DFT results

Calculations on ZnAl4As4Te (space group I-4) with r2SCAN yield a K$_{0}$ of 68 GPa. Calculations on Sc$_{2}$O$_{3}$ (space group No. 12) with r²SCAN+rVV10 yield a computed smallest direct band-gap energy E$_{g}$,dir of 4.49 eV. In the lab, Sc2O3 (Ia-3) shows a band gap of 5.7 eV. Calculations on Ti4N3 (space group I4/mmm) with r2SCAN yield a magnetic moment per atom of 0.0 μB per atom. With r2SCAN, we obtain for Ba$_{8}$Sr$_{8}$Ca$_{7}$GdTaMo$_{7}$O$_{48}$ (space group No. 1) (remark: the magnetic order is undecided) a highest magnetic moment on any atom of 6.82 μ_B, a saturation magnetization of 0.07 T and an energy by which FM order is favored over the best competing order of 0.0 meV per magnetic atom. Calculations on TlSbO$_{3}$ (space group No. 163) with r2SCAN yield an average volume per atom of 18 Å3/atom. Measurements on TlSbO3 (P6322) find a volume of 17.40 Å³/atom (diffraction). With r²SCAN+U, we obtain for VP$_{2}$O$_{7}$ (space group No. 24) a highest magnetic moment on any atom of 0.72 μ_B, a saturation magnetization of 0.00 T and an energy by which FM order is favored over the best competing order of -1 meV per magnetic atom. With r2SCAN, we obtain for Nb$_{3}$C$_{2}$HS (space group No. 164) a formation energy from the elements of -0.7 eV/atom. Calculations on Bi17CaIrMg18Na17 (space group P4mm, tetragonal) with r²SCAN+rVV10 (remark: the magnetic order is undecided) yield a highest magnetic moment on any atom of 0.10 μ_B, a saturation magnetization of 0.01 T and a spin polarization ratio at the Fermi energy (absolute value) of 95 %.